Task: estimate the DFT (r2SCAN) result for CaFeOS (P21).
Answer: volume 18 A^3/atom
When CaFeOS (P63mc) is measured, the volume is 17.29 Å³/atom (293 K, diffraction).

Task: estimate the RPA@r2SCAN result for Zr2Pd4HgAu (Cmmm).
Answer: mixing enthalpy with respect to I4/mmm ZrPd2Au and I4/mmm ZrPd2Hg -9.218 meV/atom